Calculated properties

[PBEsol] IrSbAs (P21/c), (001) surface, 8.8 Å film: vacuum work function = 4.74 eV
[r2SCAN] YPt5AlGa (Fmm2): crystallographic density D_x = 15.16 g cm⁻³, average nearest-neighbor distance = 2.663 Å, average distance from Al to its 12 nearest neighbors = 2.708 Å, average distance from Ga to its 12 nearest neighbors = 2.708 Å
[PBEsol] Ga2AlPAs2 (Imm2), (010) surface, 7.9 Å film: E_vac − E_CBM = 4.22 eV
[BEEF-vdW] ordered Ba0.75Ca0.25Mg (P4/mmm), manganese replacing magnesium (9-fold site), 1 in 16: density of states within about 0.4 eV of the Fermi energy = 1.016 states/eV per atom, spin polarization near the Fermi level = -4.44 %, M_tot per cell = 4.498 μB, largest local magnetic moment (spin contribution) = 4.173 μB
[r2SCAN+rVV10] Fe2PtNi (I4/mmm), (100) surface, 3.6 Å film (remark: doubtful: it includes the strain energy of another functional's geometry): surface energy γ = 2.64 J/m²
[HISS] Cu8In3Sn (P3m1): density of states within about 0.4 eV of the Fermi energy = 0.203 states/eV per atom
[r2SCAN+rVV10] LuMn6Sn6 (P6/mmm): density of states within about 0.4 eV of the Fermi energy = 0.654 states/eV per atom, spin polarization near the Fermi level = -43.33 %, largest local magnetic moment (spin contribution) = 3.767 μB; vs expt.: ordered moment 2.14 μB (for Mn, 2 K, neutron diffraction)
[PBEsol+DMFT] ordered Ta0.25Nb0.75W0.75Mo0.25 (R3m): long-time d-shell moment in the paramagnet (maximum over sites) = 0.065 μB, largest unscreened (instantaneous) d-shell local moment = 1.736 μB